Simulation summary

Calculations on Ni$_{4}$CdSc (#216) (ε_[001] = +2%, uniaxial) with MS-B86bl yield a density of states within about 0.2 eV of the Fermi level of 0.637 states/eV per atom, an energy relative to the unstrained cell of 2.504 meV/atom and a uniaxial stress, positive in tension of 3.322 GPa.

With PBEsol, we obtain for Sn$_{4}$Pt$_{3}$ (#12) a volume of 20.5 Å³/atom.

Calculations on ScPtP (P-6m2) with HSE06 yield a calculated band gap of 0.00 eV.

With SevenNet-0+D3(BJ) (machine-learned potential), we obtain for ScInGe$_{2}$O$_{7}$ (#5) a lowest optical phonon at the zone centre (negative if imaginary) of 50.57 cm⁻¹.

Calculations on Cu3AgCl4 (I-42m) (-0.8% biaxial strain in the (001) plane) with HSEsol yield a lowest optical phonon at the zone centre (negative if imaginary) of 32.12 cm⁻¹.

With HSE06, we obtain for NaICl2 (C2/c) (+2% biaxial strain in the (001) plane) a calculated band gap of 2.67 eV.

With PBEsol, we obtain for SrAu2Zn2 (I4/mmm) (remark: without LO-TO splitting) a highest zone-center phonon of 158 cm-1.

With PBEsol, we obtain for cubic perovskite BaSiO3 (Pm-3m) (remark: doubtful) a hole mass (harmonic mean over directions) of 0.904 m_e.

With LDA, we obtain for La4Pt4SbP3 (Imm2) (on the lattice of La4Pt4SbAs3) a density of states within about 0.4 eV of the Fermi level of 0.410 states/eV per atom.

With PBEsol, we obtain for AgAuZr$_{4}$ (#123) a formation energy of -0.28 eV/atom.

Calculations on BiTlAg$_{2}$I$_{4}$Br$_{2}$ (#1) with MACE-MPA-0+D3(BJ) (machine-learned potential) (remark: without LO-TO splitting) yield a highest zone-center phonon of 142 cm-1.

Calculations on InAl5As3Bi3 (P3m1) with HSE06 yield a formation energy of -0.23 eV/atom.

Calculations on Zn$_{4}$MgSe$_{3}$Te$_{2}$ (#8) (+2% biaxial strain parallel to (001)) with r2SCAN yield a calculated smallest direct gap of 1.747 eV.

Calculations on NbSi (#62) with PBEsol yield a calculated band gap of 0.00 eV.

Calculations on TlHg$_{2}$LiTe$_{2}$Se$_{2}$ (#5) with MACE-MPA-0 (machine-learned potential) yield a lowest optical phonon at the zone centre (negative if imaginary) of 20.73 cm⁻¹.

With LDA, we obtain for 1T-HfS2 (P-3m1) (-1.5% uniaxial strain along [11-20]) a calculated smallest direct gap of 1.692 eV.

Calculations on ZnPt$_{2}$Ir (#123) with optB88-vdW (remark: without LO-TO splitting) yield a highest zone-center phonon of 206 cm-1.

With r2SCAN, we obtain for D1a Ni$_{4}$W (ε_[110] = -1.2%, uniaxial) (remark: without LO-TO splitting) a highest zone-center phonon of 274 cm-1.

With PBEsol, we obtain for RbSiH$_{2}$ (#5) (-1% biaxial strain parallel to (100)) an energy relative to the unstrained cell of 0.280 meV/atom and a mean in-plane stress, positive in tension of -0.197 GPa.

Calculations on V6N2O (P-31m) with r2SCAN yield a density of states within about 0.2 eV of the Fermi level of 0.720 states/eV per atom.

Calculations on RbNaZnO2 (C2/c) (on the lattice of KNaZnO2) with HSE06 yield a mean distance to the nearest neighbour of 2.205 Å and a mean distance from the Rb site to its 10 nearest neighbours of 2.992 Å.

With PBEsol, we obtain for cubic FeSrO$_{3}$ (-1.5% biaxial strain parallel to (110)) a magnetic moment of 0.69 μB/atom. Experiment gives unstrained FeSrO3 (Pm-3m) a saturation moment per atom of 0.7 μB (in a saturating field, 4 K, pulsed-field magnetization along [111]).

Calculations on AlPd$_{2}$ (#36) (with the lattice vectors of Au$_{2}$Al) with PBEsol (remark: without LO-TO splitting) yield a highest zone-center phonon of 252 cm-1.

With HSE06, we obtain for AlTi$_{2}$Si (#123) a calculated band gap of 0.00 eV.

With r2SCAN, we obtain for Cu$_{2}$LiRbBr$_{4}$ (#23) (remark: without LO-TO splitting) a highest zone-center phonon of 304 cm-1.

Calculations on Zn$_{4}$Ni$_{3}$Rh (#123) with r2SCAN yield a volume of 12.0 Å³/atom.

With RS-DDH, we obtain for Cd2HgBe2Se5 (R3m) a calculated smallest direct gap of 1.445 eV.

With r2SCAN, we obtain for CuTi$_{4}$ (#87) a formation energy of 0.01 eV/atom.

With PET-OMat-S (machine-learned potential), we obtain for AlPtRuMn (#216) a bulk modulus of 201 GPa.

With PET-MAD-S 1.6 (machine-learned potential), we obtain for rocksalt CdSe (-2% biaxial strain parallel to (001)) a volume of 22.4 Å³/atom. In the lab, unstrained CdSe (P63mc) shows a volume of 28.05 Å³/atom (diffraction).

Calculations on wurtzite InP (ε = +1.5% along [1-100], all other strain components zero) with Vashishta (force field) yield an energy relative to the unstrained cell of 1.874 meV/atom and a uniaxial stress, positive in tension of 1.534 GPa.

Calculations on Hg₂Zn₄TeSSe₄ (C2, monoclinic) with HISS yield a bulk modulus of 62 GPa.